Simulation summary

Q: What does SevenNet-l3i5 (machine-learned potential) give for the iron cobalt zinc carbide Fe3Co3Zn2C2 (space group P4mm) (-1% (001) biaxial strain)?
A: The volume is 10.5 Å³ per atom.

Q: What does MACE-MPA-0 (machine-learned potential) give for orthorhombic Mo2C?
A: The volume is 12.4 Å³ per atom.

Q: What does GGA-PBE give for Zn2SnSiO6 (space group R3) (+2% biaxial strain in the (0001) plane)?
A: The volume is 11.0 Å³ per atom.

Task: estimate the SevenNet-0 (machine-learned potential) result for rock-salt PbTe (space group Fm-3m).
Answer: volume 35.4 Å³ per atom
As measured, PbTe (Fm-3m) has a volume of 33.60 Å³/atom (diffraction).

Q: What does rev-vdW-DF2 give for the tin germanide SnGe5 (space group Imm2) (+2.4% (100) biaxial strain)?
A: The volume is 27.1 Å³ per atom.

Task: estimate the PBEsol+D3 result for BiGaS3 (space group R3c).
Answer: volume 21.4 Å³ per atom

Task: estimate the GGA-PBE result for Na2Al2SiGe (space group P4mm).
Answer: volume 21.3 Å³ per atom

Q: What does GGA-PBE give for hcp Pd (space group P63/mmc)?
A: The volume is 15.4 Å³ per atom.
Measurements on Pd (Fm-3m) find a volume of 14.75 Å³/atom (diffraction).

Task: estimate the GGA-PBE result for the indium gallium selenide InGaSe3 (space group R3c).
Answer: volume 24.5 Å³ per atom

Q: What does GGA-PBEsol give for TaV3Si3Ge (space group Pmm2)?
A: The volume is 13.8 Å³ per atom.

Q: What does GGA-PBE give for β-tridymite SiO2 (space group P63/mmc) (+1.6% biaxial strain in the (10-10) plane)?
A: The volume is 17.9 Å³ per atom.
Experiment gives unstrained SiO2 (P63/mmc) a volume of 15.23 Å³/atom (diffraction).

Task: estimate the rev-vdW-DF2 result for InBN2 (space group Cm) (pressurized to 12 GPa).
Answer: volume 10.0 Å³ per atom

Task: estimate the PET-OMAD-S+D3(BJ) (machine-learned potential) result for the hafnium tin sulfide HfSnS4 (space group P-3m1) (+0.8% uniaxial strain parallel to [11-20]).
Answer: volume 20.8 Å³ per atom

Task: estimate the CHGNet 0.3.0 (machine-learned potential) result for HfZrCN (space group R3m) (-2.4% biaxial strain in the (10-10) plane).
Answer: volume 12.1 Å³ per atom

Q: What does r2SCAN meta-GGA give for HfSi3O8 (space group P3m1)?
A: The volume is 19.6 Å³ per atom.

Task: estimate the PET-OMat-S (machine-learned potential) result for the copper mercury tin sulfide Cu2HgSnS4 (space group I-4).
Answer: volume 21.9 Å³ per atom

Task: estimate the GGA-PBE result for SrCaTiO4 (space group I4mm) (-3% biaxial strain in the (001) plane).
Answer: volume 12.8 Å³ per atom

Task: estimate the PET-OMAD-S+D3(BJ) (machine-learned potential) result for the yttrium scandium aluminum nitride YSc2AlN4 (space group I4/mmm).
Answer: volume 11.1 Å³ per atom

Q: What does SevenNet-l3i5 (machine-learned potential) give for AuCuSn8 (space group C222)?
A: The volume is 25.5 Å³ per atom.

Task: estimate the GGA-PBE result for diamond cubic Sn (-0.8% uniaxial strain parallel to [001]).
Answer: volume 36.6 Å³ per atom
Experimentally, unstrained Sn (Fd-3m) has a volume of 34.19 Å³/atom (diffraction).

Q: What does GFN1-xTB (tight binding) give for B6N5P (space group R32)?
A: The volume is 10.2 Å³ per atom.

Task: estimate the GGA-PBEsol result for the scandium lead tantalum oxide ScPb2TaO6 (space group Amm2) (+1.2% (010) biaxial strain).
Answer: volume 13.8 Å³ per atom

Task: estimate the DFT-LDA result for GeSi2C2Sn (space group P3m1).
Answer: volume 15.0 Å³ per atom

Task: estimate the DFT-LDA result for the magnesium zinc oxide Mg3ZnO4 (space group P4/mmm).
Answer: volume 9.2 Å³ per atom

Q: What does GGA-PBEsol give for the zirconium niobium silicide ZrNbSi2 (space group Pmc21)?
A: The volume is 16.1 Å³ per atom.

Task: estimate the PBE+D3(BJ) result for Al8Se5S3 (space group Pm) (+1.6% (001) biaxial strain).
Answer: volume 24.0 Å³ per atom

Task: estimate the optB88-vdW result for Ga4AlP5 (space group R3m).
Answer: volume 21.0 Å³ per atom

Task: estimate the DFT-LDA result for Ba3Sn2 (space group P43212).
Answer: volume 36.8 Å³ per atom

Q: What does GGA-PBEsol give for InPO4 (space group P3121)?
A: The volume is 14.0 Å³ per atom.
Experiment gives InPO4 (Cmcm) a volume of 11.75 Å³/atom (diffraction).

Task: estimate the GFN1-xTB (tight binding) result for Ge4C (space group I-4m2).
Answer: volume 19.2 Å³ per atom

Task: estimate the rSCAN result for cristobalite-type BAsO4 (space group I-4).
Answer: volume 11.4 Å³ per atom
Measurements on it find a volume of 11.26 Å³/atom (diffraction).

Task: estimate the PET-OMAD-S (machine-learned potential) result for Ir2Ni2SiGe3 (space group Pm).
Answer: volume 13.9 Å³ per atom